Computed values

PBE+D3(BJ) gives SbTaP2I2 (space group #187) (under an applied pressure of 2 GPa) a volume of 25 Å3/atom.
Stillinger-Weber (force field) predicts that Cd2HgSe3 (space group #119) has a volume of 28 Å3/atom.
CHGNet 0.3.0 (machine-learned potential) predicts that stishovite (silica) has a volume of 8 Å3/atom. Experimentally, it has a volume of 7.76 Å³/atom (diffraction).
r2SCAN+rVV10 predicts that YSc2N3 (space group #164) has a volume of 12 Å3/atom.
PBE predicts that In3GaP2As2 (space group #8) (+0.8% isotropic strain within the (010) plane) has a volume of 27 Å3/atom.
PBE gives CuBiOTe (space group #129) a volume of 20 Å3/atom.
PET-OMAD-S (machine-learned potential) gives Sn2SbIn (space group #225) a volume of 26 Å3/atom.
rVV10 predicts that Sn2Ge2SSe3 (space group #6) (+1.5% isotropic strain within the (001) plane) has a volume of 27 Å3/atom.